| Formula | Space group | Case | Method | Remark | Result | measured |
|---|---|---|---|---|---|---|
| Ge1 In2 P4 Sn1 | No. 42 | -1.5% (001) biaxial strain | DFT-r2SCAN | - | longest Ge bond length in the first coordination shell 2.357 Å; ε_⊥ (normal to the (001) plane) 2.208 % | - |
| ordered TiGa₀.₅Al₁.₅ | No. 166 | fixed Hf₂GaAl₃ cell | DFT-r2SCAN | - | modulus of rigidity (Hill average) 80.78 GPa; Young's modulus (Voigt–Reuss–Hill average) 184.9 GPa; elastic stiffness constant C11 195.5 GPa; elastic stiffness constant C12 30.74 GPa; elastic stiffness constant C13 33.98 GPa; elastic stiffness constant C33 190.8 GPa | - |
| Hf1 Ir1 Pd1 | No. 63 | - | SevenNet-0 (machine-learned potential) | doubtful: it relaxed to a cell whose proportions differ from the given one's by over 8% | lowest ω_opt(Γ) (< 0 if imaginary) 26.37 cm-1 | - |
| Nb5 Pd1 Ta1 Ti1 | No. 71 | - | DFT-PBEsol | - | V/N 16.8 A^3/atom | - |
| C8H10 | P21/c | at 3 GPa | HSE06+D3 | - | V/N 7.3 A^3/atom | C8H10 (P21/c) at ambient pressure: volume 9.18 Å³/atom (160 K, diffraction) |
| Co3 Pd5 Pt2 | No. 123 | - | EAM (force field) | - | elastic stiffness constant C44 94.27 GPa; Hill-averaged Poisson ratio 0.366; longitudinal acoustic velocity (polycrystalline average) 4.879 km s⁻¹; aggregate shear-wave velocity V_S 2.244 km s⁻¹; Debye temperature from elastic constants 313.9 K | - |
| chromium titanium aluminum carbide (TiCr₂AlC₂) | No. 194 | - | DFT-r2SCAN | - | electronic DOS in a window of about ±0.4 eV centered on the Fermi energy 0.471 states/eV per atom; spin polarization around the Fermi energy 40.20 %; modulus of rigidity (Hill average) 117.1 GPa; Young's modulus (Voigt–Reuss–Hill average) 280.9 GPa; elastic stiffness constant C11 310.5 GPa; elastic stiffness constant C12 75.28 GPa | shear modulus 133 GPa (ceramic), Young's modulus 315 GPa (ceramic) |
| Fe2 Se4 Sr1 | No. 87 | (001) in-plane biaxial strain of +2.4%, no out-of-plane cell relaxation | DFT-PBEsol | - | net magnetization 0.19 μB per atom | - |
| EuMg5 | Cmmm | - | LDA+U+SOC | not the ground state | electronic DOS in a window of about ±0.2 eV centered on the Fermi energy 0.472 states/eV per atom; largest local spin magnetic moment μ_spin 6.742 μ_B; maximum absolute m_orb over all atomic sites 0.027 μ_B | - |
| Be1 Li2 Se4 Sn1 | No. 82 | at 1.5 gigapascals | SG4 | doubtful | electron effective mass m* 0.29 m0 | - |
| Ni5 Ti1 | No. 65 | - | DFT-PBEsol | without LO-TO splitting | highest Γ-point phonon frequency 282 cm-1 | - |
| BaCaMg4As4 | Cmmm | - | PET-OMAD-S (machine-learned potential) | - | ΔH_f -0.83 eV/atom | - |